Computed values

crystal & symmetry & functional & result & lab value \\
\hline
Sc8C3OS4 & R-3m & DFT-PBEsol & calculated Eg 0.0 eV & - \\
(311) PoO2 surface & Fm-3m & DFT-r2SCAN & VBM depth below vacuum 5.6 eV & - \\
Li4Ni3Ti5O16 & Cm & r²SCAN+U, with HSE06's ε∞ & static k value 24 & - \\
Pr4IrAl & F-43m & DFT-r2SCAN & K0 59 GPa & - \\
CaSnO3 & R-3 & PBEsol, with HSE06's band energies & hole weighted mobility μw (mobility × DOS mass^(3/2)) 130 cm² V⁻¹ s⁻¹; μh ⊥ c (tetragonal, trigonal or hexagonal) 3 cm² V⁻¹ s⁻¹ & - \\
(131) Co3Ga2Ge surface & Cmmm & DFT-r2SCAN & E_surf 1.3 J/m² & - \\
La2Sn2O7 & P-1 & DFT-r2SCAN & K0 73 GPa & La2Sn2O7 (Fd-3m): bulk modulus = 190 GPa (polycrystal, ultrasonic resonance) \\
Y4TaN5 & I4 & Eliashberg theory (on r²SCAN's linear response, with PBEsol's spin-orbit correction) & r2SCAN electronic specific heat coefficient γ, including any spin-orbit correction 7.92 mJ/(mol K²); superconducting transition temperature from anisotropic Eliashberg theory in r2SCAN, including any correction for spin-orbit coupling 2.6 K; λ 0.522; Tc (iso. Eliashberg, r2SCAN, incl. any SOC correction) 2.6 K; relative spread of the superconducting gap over the Fermi surface (r2SCAN, with any SOC correction) 35 %; defect-free London length λL calculated with r2SCAN, including the spin-orbit correction if any 52 nm & - \\
monoclinic BiCrO3 & - & DFT-r2SCAN & magnetic moment 0.0 μB per atom & saturation moment per atom = 0.01 μB (in a saturating field, approximate weak net moment of antiferromagnet, below 120 K) \\
Ca2TaMoO6 & P21/m & r²SCAN+U & formation energy per atom -3.1 eV per atom & - \\
CaAl2O4 & P2_1 & DFT-r2SCAN & magnetic moment 0.0 μB per atom & - \\
CuNi4S8 & F-43m & DFT-r2SCAN & K0 83 GPa & - \\